Ge2Se3 (Cmcm), start: r²SCAN by GW (G0W0@r²SCAN) => computed band gap 1.87 eV [measured: Ge2Se3 (amorphous): optical gap = 1.8 eV]
PbAl2O5 (Cmcm) by HSE06 => magnetic moment 0.00 μB/atom
Sr11GaBi6Sb3 (Iba2) by r²SCAN+rVV10 => magnetic moment 0.00 μB/atom
Na3PrN (P4/nmm) by r²SCAN => shear modulus 14 GPa, Young's modulus 34 GPa
BeSiSb2 (I-42d), (1 1 2) facet by r²SCAN+rVV10 (remark: may be polar) => surface energy 1.01 J/m2
Hf5Ir3B (P6_3/mcm) by PBEsol => density 16.20 g/cm³, energy above competing phases 138 meV/atom, states at Fermi level 0.95 per eV per atom
CuSbSe (Pnma) by HSE06 => computed least direct gap 0.60 eV
Co2Ga3 (P-3m1) by r²SCAN => shear modulus 76 GPa, Young's modulus 193 GPa
α-TiO by r²SCAN+U => volume 11.1 Å³/atom [measured: volume = 10.80 Å³/atom (diffraction)]
In3O4 (R-3m) by r²SCAN+rVV10 => volume 14.0 Å³/atom
SbTe4 (R-3m) by rev-vdW-DF2 => volume 32.2 Å³/atom
PdF2-type NiF2 (Pa-3) by r²SCAN => formation energy -2.21 eV/atom [measured: NiF2 (P42/mnm): formation enthalpy = -667.3 kJ/mol (298 K)]